Computed values

MgTaNbO6 (P-421m), -2.4% biaxial strain in the (001) plane by PBEsol => volume per atom 11.0 Å3/atom
Mn$_{3}$SnC (Pm$\bar{3}$m) by LDA => magnetization M 0.63 μB/atom [experiment: saturation moment per atom = 0.234 μB (cubic antiperovskite, powder, 5 K, SQUID magnetization)]
InGa$_{5}$N$_{6}$ (Cm), (001)-plane biaxial strain: +1% by PBEsol => lattice constant a 12.10 Å, lattice parameter b 3.265 Å, lattice parameter c 7.651 Å, crystallographic density D$_{x}$ 6.238 g cm⁻³, avg. NN distance r$_{NN}$ 1.961 Å, distance from nitrogen to the closest atom in its first coordination shell 1.919 Å
HfWS$_{8}$ (P422) by PBE => softest optical mode frequency at q = 0 (negative if unstable) 116.3 cm-1
Co (Fm$\bar{3}$m) by EAM (force field) => Voigt–Reuss–Hill shear modulus 59.93 GPa, E$_{Hill}$ 161.5 GPa, C$_{11}$ 213.5 GPa, C$_{12}$ 157.5 GPa, C$_{44}$ 99.10 GPa, Voigt-Reuss-Hill Poisson ratio ν$_{VRH}$ 0.347 [experiment: Young's modulus = 199.7 GPa (β (fcc), 298 K), C11 = 225 GPa (298 K), C12 = 160 GPa (298 K), C44 = 92 GPa (298 K), Poisson's ratio = 0.337 (β (fcc), 298 K); Co (P63/mmc): shear modulus = 79.3 GPa]
β-Ge3N4 (P63/m) by HSE03 => calculated smallest direct gap 3.251 eV
GaN by PBEsol => Voigt–Reuss–Hill shear modulus 108.2 GPa, E$_{Hill}$ 272.4 GPa, C$_{11}$ 346.1 GPa, C$_{12}$ 127.3 GPa, C$_{13}$ 91.65 GPa [experiment: shear modulus = 121 GPa (hexagonal, Voigt average of measured single-crystal stiffnesses), Young's modulus = 294 GPa, C11 = 390 GPa (single crystal, 300 K), C12 = 145 GPa (wurtzite, single crystal, bulk), C13 = 106 GPa (wurtzite)]
P-AuBr by HSE06@PBE => calculated bandgap energy 2.37 eV
manganese tungstate (P2/c), FM by PBE => magnetization M 0.83 μB/atom
ordered W$_{0.5}$Mo$_{0.5}$N (Pmm2), -1% [001] uniaxial strain by PBE => calculated bandgap energy 0.00 eV
Cd$_{3}$Mg$_{3}$SeTe$_{5}$ (Cm) by PBEsol => effective mass of electrons 0.11 m_0
Zr$_{3}$SiO$_{8}$ (P4/mmm) by PBE => calculated bandgap energy 0.62 eV
TiB (Pnma), -1% biaxial strain in the (001) plane by PBEsol => maximum first-shell Ti–neighbour separation r$_{max}$ 2.534 Å, perpendicular strain ε$_{⊥}$ along the (001) normal 0.410 %
Sc2LaAlO6 (R3) by r2SCAN => incompressibility 170 GPa
Al$_{4}$N$_{2}$PAs (Pm) by PBEsol => mean radius of the first coordination shell around the aluminum site 2.063 Å
LiInOTe (Pmm2), +1.6% (001) biaxial strain, out-of-plane dimension fixed by LDA => electronic DOS in a window of about ±0.2 eV centered on the Fermi energy 0.240 states/eV per atom, avg. Fermi velocity v$_{F}$ 4.385 10⁵ m/s
LuNi$_{2}$Si$_{2}$ (I4/mmm), -3% (001) biaxial strain, out-of-plane dimension fixed by LDA => electronic DOS in a window of about ±0.2 eV centered on the Fermi energy 0.635 states/eV per atom
RbFeCl3 (#194), under biaxial strain of -2% in the (0001) plane by MACE-MPA-0 (machine-learned potential) => total energy per atom referenced to zero strain 2.762 meV per atom, average in-plane stress (σ$_{xx}$ + σ$_{yy}$)/2 (tensile > 0) -0.888 GPa
NiFeF5 (C2/c) by PBE+U => volume per atom 12.9 Å3/atom
Ga3P2As (P3m1) by LDA => lattice constant a 3.861 Å, lattice parameter c 9.460 Å, crystallographic density D$_{x}$ 4.704 g cm⁻³, avg. NN distance r$_{NN}$ 2.347 Å, distance from arsenic to the closest atom in its first coordination shell 2.388 Å, maximum first-shell As–neighbour separation r$_{max}$ 2.421 Å
KGdIr$_{2}$S$_{6}$ (P4/mmm), under 1 GPa by PBE => volume per atom 20.3 Å3/atom
W2Se3S (Cm), +0.8% biaxial strain in the (001) plane by GW (G₀W₀@PBE) => calculated bandgap energy 1.37 eV
La3FeAl2O9 (Cmmm), +1.5% biaxial strain in the (001) plane by LDA => magnetization M 0.27 μB/atom
CoNiO$_{3}$ (R$\bar{3}$), (0001)-plane biaxial strain: -3% by CHGNet 0.3.0 (machine-learned potential) => volume per atom 9.2 Å3/atom